DFT results

[r2SCAN+D3] Mg(ClO4)2·4H2O in C2/m: mean atomic volume = 9.9 Å^3/atom [observed: volume = 10.97 Å³/atom (348 K, diffraction)]
[r²SCAN] Sr2NiOsO6 in P21/c: mean atomic volume = 12.1 Å^3/atom
[PBE] PtGe2 in Pa-3: mean atomic volume = 19.1 Å^3/atom [observed: PtGe2 (Pnnm): volume = 17.39 Å³/atom (diffraction)]
[r2SCAN+rVV10] rock-salt mercury(II) oxide in Fm-3m: mean atomic volume = 14.1 Å^3/atom [observed: HgO (Imm2): volume = 16.13 Å³/atom (diffraction)]
[r²SCAN] Fe2UO6 in P42/mnm: mean atomic volume = 11.6 Å^3/atom
[r²SCAN] Th3RhIr2P3 in I41md: mean atomic volume = 20.0 Å^3/atom
[r²SCAN] ErPdB4 in I4/mmm: mean atomic volume = 10.8 Å^3/atom
[r2SCAN+rVV10] LiDy3C in Pm-3m: mean atomic volume = 24.2 Å^3/atom
[HSE06] CoPt3O6 in Cmmm: mean atomic volume = 11.0 Å^3/atom
[r²SCAN] Fe2IrTcO8 in P-1: mean atomic volume = 10.4 Å^3/atom
[r²SCAN] Sr2EuSbO6 in Fm-3m: mean atomic volume = 14.8 Å^3/atom
[r²SCAN] LaNiGa in P21/c: mean atomic volume = 20.8 Å^3/atom [observed: volume = 20.64 Å³/atom (diffraction)]